Computed values

crystal; space group; system; method; calculated band gap [eV]; measured
sulvanite copper niobium selenide; P-43m, #215; at the r2SCAN geometry; PBEsol with ACBN0's U's; 1.68; band gap = 2.13 eV (optical)
rock-salt lithium chloride; Fm-3m, #225; -; rev-vdW-DF2; 6.39; band gap = 9.33 eV
scheelite strontium tungstate; -; -; r2SCAN; 4.92; -
InRbS2; C2/c, #15; at the r2SCAN+rVV10 geometry; HSE06 with spin-orbit coupling; 3.25; -
SrCd2Sb2; P-3m1; on the r2SCAN+rVV10 structure; QSGW; 0.82; -
Bi2Ge3O9; P63/m; -; rVV10; 2.68; -
strontium azide; Fddd, #70; -; HSE06; 5.00; -
Cs5P5Se12; P-4, #81; at the r2SCAN+rVV10 geometry; r²SCAN0; 3.03; optical gap = 2.17 eV (approximate absorption edge)
CrOCl; Pmmn; -; HSE06; 3.40; band gap = 2.8 eV (bulk)
Ta2Tl4S11; P-1, #2; at the r2SCAN+rVV10 geometry; HSE06; 2.14; -
lead chromate; P21/c, #14; at the r2SCAN geometry; HSE06; 2.86; band gap = 2.3 eV (monazite, monoclinic P21/n, optical absorption)
rock-salt quicklime; Fm-3m, #225; at the r2SCAN geometry; mBJ; 5.30; band gap = 7.0 eV
CoPS3; C2/m; -; r2SCAN; 0.90; -
K2ReH9; P-62m; on the r2SCAN structure; an optimally tuned hybrid with spin-orbit coupling; 8.00; -
avicennite (thallic oxide); -; -; HSEsol; 0.33; band gap = 1.4 eV (degenerate n-type)
trigonal strontium digermanide; -; -; HSE06; 0.00; -
thorium sesquisulfide; Pnma, #62; -; LDA; 0.00; -
Nb4Sr5O15; P-3c1, #165; -; B3LYP; 4.72; band gap = 4.04 eV (powder, diffuse reflectance onset)
tetragonal bismuth oxide iodide; P4/nmm, #129; at the r2SCAN+rVV10 geometry; DD-RSH-CAM with spin-orbit coupling; 2.20; band gap = 1.8 eV (PbFCl type, approximate)
Ag5SbS4; Cmc21, #36; at the r2SCAN geometry; CAM-B3LYP; 4.22; band gap = 1.62 eV (stephanite, powder, diffuse reflectance spectroscopy)
Tl2TeBr6; P4/mnc, #128; -; HSE06, corrected for spin-orbit coupling; 2.61; optical gap = 2.06 eV (optical)
bismuthinite (bismuth(III) sulfide); -; -; r²SCANh; 2.19; band gap = 1.3 eV (orthorhombic)
OsCa3LiO6; R-3c, #167; -; HSEsol; 2.57; -
α-cobalt iodide; -; using the Hubbard-U-corrected r2SCAN-rVV10 structure; G₀W₀@r²SCAN+U; 3.31; -